DFT results

r2SCAN+U run on RbK2FeF6 (#225) (remark: the magnetic order is undecided) finished: net magnetic moment = 0.50 μB/atom
r2SCAN+U run on FrMnF3 (#194) finished: net magnetic moment = 0.00 μB/atom
r2SCAN meta-GGA run on LiCr3O8 (#146) (remark: the magnetic order is undecided) finished: net magnetic moment = 0.25 μB/atom
DFT (PBE) run on Na2Cr2O7 (#5) finished: net magnetic moment = 0.00 μB/atom
r2SCAN meta-GGA run on Li8Sb2S7 (#3) finished: net magnetic moment = 0.00 μB/atom
r2SCAN meta-GGA run on KSrVO4 (#62) finished: net magnetic moment = 0.00 μB/atom
DFT (PBE) run on La2HfO5 (#63) finished: net magnetic moment = 0.00 μB/atom
r2SCAN+D4 run on YSb3Se6 (#160) finished: net magnetic moment = 0.00 μB/atom
r2SCAN+U run on FeGe2TaO8 (#6) finished: net magnetic moment = 0.00 μB/atom
DFT (PBEsol) run on BaAg2Ge2 (#139) finished: net magnetic moment = 0.00 μB/atom
r2SCAN meta-GGA run on BaVNiAs2 (#129) finished: net magnetic moment = 0.00 μB/atom
rev-vdW-DF2 run on BaBe4As2Se2 (#38) finished: net magnetic moment = 0.00 μB/atom
DFT (PBE) run on PrRu2Ge2 (I4/mmm) (remark: 4f moments left out) finished: net magnetic moment = 0.00 μB/atom
HSE06 hybrid DFT run on Na2MnRuO4 (#10) finished: net magnetic moment = 0.00 μB/atom
r2SCAN+rVV10 run on ThHfO4 (I41/a) finished: net magnetic moment = 0.00 μB/atom
r2SCAN meta-GGA run on NiSnSbAs (#2) finished: net magnetic moment = 0.00 μB/atom
r2SCAN+rVV10 run on RbV2Se4 (#58) finished: net magnetic moment = 0.00 μB/atom
r2SCAN+rVV10 run on Rb2Te2 (#10) finished: net magnetic moment = 0.00 μB/atom
DFT (PBE) run on KNa2CuGe4 (#59) finished: net magnetic moment = 0.00 μB/atom
r2SCAN+rVV10 run on BiCl3 (#62) finished: net magnetic moment = 0.00 μB/atom
r2SCAN meta-GGA run on KRuO3 (#167) finished: net magnetic moment = 0.00 μB/atom
r2SCAN+U run on Y2VMoO7 (#74) finished: net magnetic moment = 0.27 μB/atom; vs measured: Y2VMoO7 (Fd-3m): saturation moment per atom = 0.2055 μB (polycrystal, 2 K, SQUID magnetometry)
DFT (PBE) run on Pb3O2(TeO3) (#36) finished: net magnetic moment = 0.00 μB/atom
r2SCAN+rVV10 run on HgCl (#71) finished: net magnetic moment = 0.00 μB/atom